## WS2 (P63/mmc), sheet, 2 layers
LDA results
CBM depth below vacuum: 4.21 eV
measured: WS2 (R3m): electron affinity 3.62 eV (film, 1 layer, inverse photoemission with UPS)

## costibite CoSbS (No. 31), (100) face, 3.6 Å film
PBEsol results
ionization potential: 4.82 eV

## corundum-type In₂O₃ (No. 167), (0001) face, 7.3 Å film
PBEsol results
mean nearest-neighbor separation: 2.060 Å
extent of the slab's atomic coordinates along the surface normal: 4.891 Å
separation of the closest pair of atoms: 1.984 Å

## GaAl6 (C2/m), (100) surface, 14.1 Å film
PBEsol results
density of states within about 0.2 eV of the Fermi energy: 0.423 states/eV per atom

## TaPbPCl (P3m1), sheet, 3 layers
PBE+D3(BJ) results
mean nearest-neighbor separation: 2.541 Å
thickness d from the bottommost to the topmost atom: 24.97 Å
average layer spacing d_avg: 9.516 Å

## cubic K₂PtBr₆ (No. 225), (111) face, 18.3 Å film
r2SCAN results
mean nearest-neighbor separation: 2.723 Å
extent of the slab's atomic coordinates along the surface normal: 14.83 Å
separation of the closest pair of atoms: 2.482 Å

## Nb3MoCN2 (I4mm), (100) surface, 4.4 Å film
PBEsol results
surface energy γ: 1.63 J m⁻²

## Fe₃Si (No. 225), Ge substitutional on Si, 1 in 8
PBEsol results
energy of substitution: 0.93 eV